BEEF-vdW predicts that CdCu2S2SiTe2 in C2 has a directionally averaged hole effective mass (harmonic mean) of 0.244 m0, a modulus of rigidity (Hill average) of 22.65 GPa, a Young's modulus (Voigt–Reuss–Hill average) of 59.48 GPa, a Poisson's ratio νH in the Hill approximation of 0.313 and a longitudinal wave speed cL in a polycrystal of 4.080 km/s.

HISS gives ScHfN2 in P63/mmc a frequency of the lowest Γ-point optical mode (negative values denote imaginary frequencies) of 80.89 cm-1.

HSE06 predicts that CoIrGe2 in Pmn21 (+2% uniaxial strain along [010]) (remark: doubtful: it relaxed to a cell whose proportions differ from the given one's by over 8%) has a volume of 14 Å³/atom.

r2SCAN predicts that Au3InPd2 in P-6m2 has a density of states within about 0.2 eV of the Fermi energy of 0.361 states/eV per atom.

rVV10 gives TaSe2 in R-3m (+2.25% shear strain between [1-100] and [11-20]) (remark: without LO-TO splitting) a highest Γ-point phonon frequency of 251 cm-1.

PBEsol gives Pb2SeSn2Te3 in R3m (biaxial ε∥ = -1%, (0001) plane) (remark: without LO-TO splitting) a highest Γ-point phonon frequency of 141 cm-1.

PBEsol gives Ga4N2PSb in P-4m2 a bulk modulus of 93 GPa.

r2SCAN+SOC predicts that AuBaGa2Zn in Imm2 has a density of states within about 0.2 eV of the Fermi energy of 0.432 states/eV per atom.

r2SCAN gives AsGa2PS6Se2 in P1 a CBM effective mass of 0.95 m0.

PBEsol predicts that Co4Ge2Mn3 in P-3m1 has a frequency of the lowest Γ-point optical mode (negative values denote imaginary frequencies) of 122.0 cm-1.

optB88-vdW predicts that NbSiTa in Fmmm has a density of states within about 0.2 eV of the Fermi energy of 0.673 states/eV per atom.

r2SCAN gives LuO4Ta in C2/m (remark: doubtful: two programs disagree under PBEsol) a directionally averaged hole effective mass (harmonic mean) of 5.753 m0.

vdW-DF-cx gives Hf3ZrPd2 in P4mm a density of states within about 0.4 eV of the Fermi energy of 0.699 states/eV per atom.

MS-B86bl gives ZrMoSe3Te in P3m1 (at 4 GPa) a density of states within about 0.2 eV of the Fermi energy of 0.442 states/eV per atom.

B3LYP gives WSSe in R3m (+1% biaxial strain in the (0001) plane) a calculated band-gap energy of 1.8 eV. In experiments on WSSe (R3m), the optical gap is 1.77 eV (film, 1 layer, 295 K, micro-photoluminescence peak).

r2SCAN gives BaCoAsO6 in P312 a magnetic moment of 0.2 μB/atom.